Computed values

| formula | space group | system | experiment | functional | remark | top zone-centre optical mode [cm^-1] |
|---|---|---|---|---|---|---|
| TaMo₅ | Cmmm | under an applied pressure of 10 GPa | - | DFT-HSE06 | without LO-TO splitting | 304 |
| CoPt₃Si₈ | Pm3̄m | - | - | vdW-DF2 | without LO-TO splitting | 368 |
| tricalcium tungstate (Ca₃WO₆) | C2/m | uniaxial [100] strain of +3%, laterally clamped | unstrained Ca3WO6 (P21/c): highest zone-centre phonon = 811 cm⁻¹ (powder, Raman) | DFT-r2SCAN | without LO-TO splitting | 807 |
| chalcopyrite CuGaTe2 | I-42d | +3% uniaxial strain along [100] | - | PET-OMat-S (machine-learned potential) | without LO-TO splitting | 193 |
| InGa₃As₄ | Pmm2 | +0.5% (010) biaxial strain | - | PET-OMAD-S (machine-learned potential) | without LO-TO splitting | 253 |
| TiSnO4 | I-4m2 | - | - | DFT-PBEsol | without LO-TO splitting | 760 |
| Zr₆HfAl | P6̄m2 | fixed Ti₆HfAl cell | - | DFT-HSE06 | without LO-TO splitting | 350 |
| InGaAlN₃ | P6₃mc | - | - | PET-OMat-S (machine-learned potential) | without LO-TO splitting | 744 |